SevenNet-0+D3(BJ) (machine-learned potential) predicts that Bi1 S1 Sb1 Se1 Te1 (Cm) has an enthalpy of formation of -0.31 eV/atom.

r²SCAN predicts that h-MgO ((11-20) in-plane biaxial strain of -0.75%) has an E_strain of 0.733 meV per atom and a mean in-plane stress (negative in compression) of -1.529 GPa.

r²SCAN gives Mo2 Si6 V1 (C222) (cell parameters taken from Ti2VSi6) a density of states N(E) averaged over approximately EF ± 0.2 eV of 0.301 states/eV per atom.

r²SCAN predicts that coesite (SiO2) ((010) in-plane biaxial strain of -1%) has a distance from silicon to the furthest atom in its first coordination sphere of 1.624 angstrom and a lattice strain perpendicular to the (010) planes of 0.452 %.

r²SCAN predicts that Al3 Ga2 N3 P2 (R3m) has a volume of 14.3 Å^3/atom.

GGA-PBEsol predicts that Ag1 Bi1 Br6 Cs2 (Fm-3m) (at 4 GPa) has an elastic stiffness c44 of 8.55 GPa, a VRH Poisson's ratio of 0.360, a vL (polycrystal) of 3.434 km s⁻¹, a transverse acoustic velocity vT in polycrystalline form of 1.608 km s⁻¹ and a Debye temperature from elastic constants of 170.9 K. Experimentally, Ag1 Bi1 Br6 Cs2 (Fm-3m) at ambient pressure has a C44 of 10.1 GPa (single crystal, 293 K, Brillouin light scattering).

LAK predicts that Fe1 Mn2 Ni1 (Pmm2) (at 6 GPa) has a density of states N(E) averaged over approximately EF ± 0.2 eV of 1.042 states/eV per atom and an average electron speed at the Fermi level of 2.268 10⁵ m/s.

HSE12 predicts that Ti3Rh (Pm-3m) has a computed band-gap energy of 0.00 eV.

DD-RSH-CAM gives Al2 B1 P3 (P3m1) (uniaxial ε_[0001] = +3%, ε⊥ = 0) a computed band-gap energy of 1.67 eV.

r²SCAN gives Ir1 Si1 Y2 (Amm2) (uniaxial ε_[001] = +2%, ε⊥ = 0) a mean nearest-neighbour (NN) spacing of 2.728 angstrom, a shortest Ir nearest-neighbour distance of 2.476 angstrom and a distance from iridium to the furthest atom in its first coordination sphere of 2.476 angstrom.

GGA-PBEsol gives Mg1 Rh1 Ti1 Tl1 (F-43m) (remark: without LO-TO splitting) a highest phonon wavenumber at q = 0 (without LO–TO splitting) of 298 cm⁻¹.

WC gives Au1 Ba1 Sn1 (P-6m2) an enthalpy of formation of -0.72 eV/atom.